Computed values

Sr5Nb4O15 (P-3m1, No. 164) was studied in r2SCAN, where its calculated Eg^dir equals 3.19 eV. When Sr5Nb4O15 (P-3c1) is measured, the band gap is 4.04 eV (powder, diffuse reflectance onset).